the (100) Nb$_{2}$TiHf$_{3}$N$_{6}$ surface (C2/m, no. 12) (20.0 Å thick layer) was studied in RPBE (remark: doubtful: it includes the strain energy of another functional's geometry), where its surface energy equals 1.13 J/m².
the (010) Pb$_{2}$O$_{3}$ surface (Cmcm, no. 63) (5.5 Å thick layer) was studied in vdW-DF2 (remark: doubtful: it includes the strain energy of another functional's geometry), where its surface energy equals 0.72 J/m².
Within DFT-LDA, CdMgTe$_{2}$ (I-42d, no. 122) is found to have a bulk modulus K of 43 GPa.
As measured, MoSSe (P3m1) has an optical gap of 1.78 eV (film, 1 layer, 0 K, photoluminescence of the neutral exciton). Within rSCAN, a neutral Mo-on-S antisite in MoSSe (P-6m2) (under +2% of biaxial strain in the (0001) plane, 24-atom cell) is found to have a calculated maximum gap around the Fermi energy of 0.270 eV and a calculated highest occupied to lowest unoccupied eigenvalue gap of 0.262 eV.
A neutral Mo interstitial in WMo3S8 (Pmm2) (24-atom cell) was studied in DFT (PBE), where its calculated highest occupied to lowest unoccupied eigenvalue gap equals 0.000 eV.
Within DFT-LDA, a neutral Mn vacancy (V$_{Mn}$) in MnSe (P-3m1, no. 164) (36-site supercell) (remark: doubtful: the moment doesn't fit the electron count, so bands are partly filled on this k-mesh) is found to have a total spin magnetic moment of the cell of 4.507 μB and a maximum atom-resolved spin moment of 4.214 μB.
Within r2SCAN meta-GGA, a (111) film of Al (about 9 Å thick, with In for the outermost Al) is found to have a work function Φ of 3.76 eV.
Experimentally, bulk PbO (tetragonal, P4/nmm) has a band gap of 1.9 eV (indirect). A sheet of α-PbO (P4/nmm) (1 layer) was studied in DFT (PBEsol), where its calculated VBM–CBM gap equals 2.65 eV.
Within DFT (PBEsol), Sb at the Bi position (Sb$_{Bi}$) in Laves phase Bi$_{2}$Cs (Fd-3m, no. 227) (1 out of 16) (remark: doubtful) is found to have an average DOS within approximately ±0.4 eV of the Fermi level of 0.344 states/eV per atom.
Within r2SCAN meta-GGA, a neutral Sb interstitial (Sb$_{i}$) in PbSb2O6-type SrSb$_{2}$O$_{6}$ (P-31m, no. 162) (27-site supercell) (remark: doubtful) is found to have a total spin magnetic moment of the cell of 0.093 μB and a maximum atom-resolved spin moment of 0.007 μB.
Si at the In position (Si$_{In}$) in Al$_{3}$InO$_{6}$ (R3, no. 146) (1 out of 4) was studied in DFT (PBEsol), where its calculated maximum gap around the Fermi energy equals 3.667 eV and its calculated highest occupied to lowest unoccupied eigenvalue gap equals 0.000 eV.
A neutral As vacancy (V$_{As}$) (site 1 of 2) in Al$_{6}$PAs$_{2}$Sb$_{3}$ (Pm, no. 6) (pure-element reservoirs, 48-atom supercell) was studied in DFT (PBEsol), where its defect formation enthalpy ΔH$_{f}$ equals 3.44 eV.
A neutral Hf vacancy (V$_{Hf}$) in Hf$_{2}$Ge (I4/mcm, no. 140) (24-site supercell) was studied in DFT (PBE), where its average DOS within approximately ±0.4 eV of the Fermi level equals 0.646 states/eV per atom.
As measured, W (Im-3m) has a volume of 15.85 Å³/atom (diffraction). Within DFT-LDA, W (Im-3m) is found to have a cell volume per atom of 15.4 Å³/atom.
InGaAlP3 (P3m1) was studied in WC, where its reciprocal of the direction-averaged inverse hole effective mass equals 0.216 m₀.
Within DFT (PBEsol), Sn at the Sc position (Sn$_{Sc}$) (site 1 of 3) in GaSc$_{5}$N$_{6}$ (C2/m, no. 12) (1 out of 10) is found to have a ΔE$_{sub}$ of 5.08 eV.
The (100) surface of TaNbN2 (Imm2) (5.9 Å film) was studied in DFT (PBE), where its ⟨d$_{NN}$⟩ equals 2.115 angstrom, its vertical distance between the film's topmost and bottommost nuclei equals 4.268 angstrom and its smallest interatomic separation equals 2.050 angstrom.
An atomically thin sheet of BiSbTe$_{3}$ (P2$_{1}$/m, no. 11) (2 layers thick) was studied in PET-MAD-S 1.6+D3(BJ) (machine-learned potential), where its cleaving energy equals 0.33 J/m².
VNbN$_{2}$ (P3m1, no. 156) was studied in WC (remark: doubtful: it includes the strain energy of another functional's geometry), where its E$_{form}$ equals -1.13 eV per atom.
Experimentally, In5P3As2 (alloy, F-43m) has a band gap of 0.93 eV (film, 4 K, photoluminescence). the (010) In$_{5}$P$_{3}$As$_{2}$ surface (Cm, no. 8) (8.6 Å thick layer) was studied in DFT (PBE), where its calculated E$_{g}$^dir equals 1.032 eV.
Within DFT (PBE), S at the Te position (S$_{Te}$) (next to 2 Hf and 1 Te) in a sheet of HfTe$_{5}$ (5% S substitution) (remark: doubtful: the k-points may have missed a band edge, or a crossing of bands) is found to have an EA of 4.35 eV.
Within DFT (PBE), P substituting for O in Mg3O2Se (P-3m1) (1 in 8) is found to have a length of lattice vector a of 3.380 angstrom, a c lattice constant of 8.522 angstrom, an average bond length at the dopant site (6 nearest neighbors) of 2.432 angstrom and a lattice volume change on a per-atom basis of 7.651 %.
the (311) Li$_{2}$O surface (Fm-3m, no. 225) (12.6 Å thick layer) was studied in r2SCAN meta-GGA (remark: doubtful: it includes the strain energy of another functional's geometry), where its surface energy equals 1.65 J/m².
Ga4Al2SbPAs4 (C2) was studied in MACE-MPA-0 (machine-learned potential), where its E$_{form}$ equals -0.37 eV per atom.